Calculated properties

KI in Fm-3m, at 6 GPa; GW (G0W0 from PBE); calculated energy gap 6.4 eV [observed: KI (Fm-3m) at ambient pressure: band gap = 6.1 eV]
Mn2NiCu in R3m; rev-vdW-DF2; calculated energy gap 0.0 eV
MnFeCoNi5 in Pmm2; revPBE; calculated energy gap 0.0 eV
pyrite-type RuS2, ε_[111] = -4.5%, uniaxial; r²SCAN; calculated energy gap 0.7 eV [observed: RuS2 (pyrite, Pa-3): band gap = 1.25 eV (n-type)]
BaLaFe2O6 in R32; HSE06; calculated energy gap 0.0 eV
Cd3SSe2 in Cm, ε_[001] = -1.5%, uniaxial; vdW-DF-C09; calculated energy gap 0.7 eV
W3MoSe8 in P-6m2, at 2 GPa; HSE06@PBE; calculated energy gap 1.1 eV
Li2GeO3 in Cmc21; PBEsol; calculated energy gap 3.7 eV [observed: optical gap = 6.0 eV]
Al3InP4 in P-43m; PBE; calculated energy gap 1.8 eV
orthorhombic NaBF4; PBE0@PBE; calculated energy gap 10.8 eV
CdCO3 in Pnma, with the lattice vectors of SrCO3; PBE; calculated energy gap 2.4 eV
InAsO4 in P3121; HSE06@PBE; calculated energy gap 4.2 eV
Sn4SSe2Te in Pmm2, +2% biaxial strain in the (001) plane, other dimensions held; HSEsol (remark: doubtful: the step to a band edge, which was taken from another method's bands, may not hold here); calculated energy gap 0.0 eV
YInO3 in R3c; PBEsol; calculated energy gap 2.7 eV [observed: YInO3 (P63cm): band gap = 3.8 eV (powder, diffuse reflectance edge)]
GaAlN2 in P3m1, -2.25% uniaxial strain along [0001], other dimensions held; PBEsol; calculated energy gap 2.9 eV
Al4P3As in Amm2; PBE0@PBE; calculated energy gap 2.6 eV